mBJ gives CaSrGeO4 (Cmcm, orthorhombic) a computed minimum direct band gap of 4.609 eV.

GGA-PBEsol gives ZnAg2SiS4 (Pc, monoclinic) (+1.5% uniaxial strain parallel to [010]) a me* of 0.19 mₑ.

r²SCAN predicts that LaMgPS (R-3m) has a wavenumber of the lowest-lying optical phonon at the Brillouin zone centre (negative if imaginary) of 69.93 1/cm.

As measured, CO2 (Pa-3) at ambient pressure has a volume of 14.82 Å³/atom (150 K, diffraction). SevenNet-l3i5+D3(BJ) (machine-learned potential) predicts that CO2 (Pa-3, cubic) (pressurized to 4 GPa) has a V/N of 10.3 Å³ per atom.

r2SCAN+rVV10 gives PbSiC2 (Pmm2) (on the lattice of SnSiC2) (remark: doubtful) a mean magnitude of the group velocity on the Fermi surface of 7.492 10⁵ m/s.

GGA-PBEsol gives CuCo (P-3m1, trigonal) a formation enthalpy of 0.22 eV/atom.

PET-MAD-S 1.6 (machine-learned potential) gives V5Si (Cmmm, orthorhombic) a wavenumber of the lowest-lying optical phonon at the Brillouin zone centre (negative if imaginary) of 158.4 1/cm.

r²SCAN gives CoNi5Ti (I4mm) a V/N of 11.3 Å³ per atom.

GGA-PBEsol predicts that Cr2C (I4/mcm) has a density of electronic states g(E) within roughly 0.2 eV on either side of the Fermi level of 0.873 states/eV per atom.

vdW-DF-cx gives In3ScS6 (R32, rhombohedral) (R32 ordered phase, 50% dissimilar pairs) a computed energy band gap of 1.12 eV.

PET-OMat-S (machine-learned potential) gives TiNbCo5Pt (Pmm2) a formation enthalpy of -0.32 eV/atom.

PBEsol+DMFT gives PbTi5 (Cmmm, orthorhombic) a long-time d-shell moment in the paramagnet (maximum over sites) of 0.630 μ_B, a maximum equal-time d-shell moment of 1.753 μ_B and an effective mass enhancement of 1.376.

r²SCAN gives BaCaRu2O6 (Pmn21) a density of electronic states g(E) within roughly 0.4 eV on either side of the Fermi level of 0.819 states/eV per atom.

r²SCAN gives Sn8CuNi (C222, orthorhombic) a computed energy band gap of 0.00 eV.

r²SCAN predicts that Co5Ir (C2/m, monoclinic) has a net spin moment of 1.67 μB/atom.

GGA-PBEsol predicts that VN (I4/mmm, tetragonal) (remark: doubtful: the cell isn't fully relaxed) has a density of electronic states g(E) within roughly 0.4 eV on either side of the Fermi level of 0.823 states/eV per atom.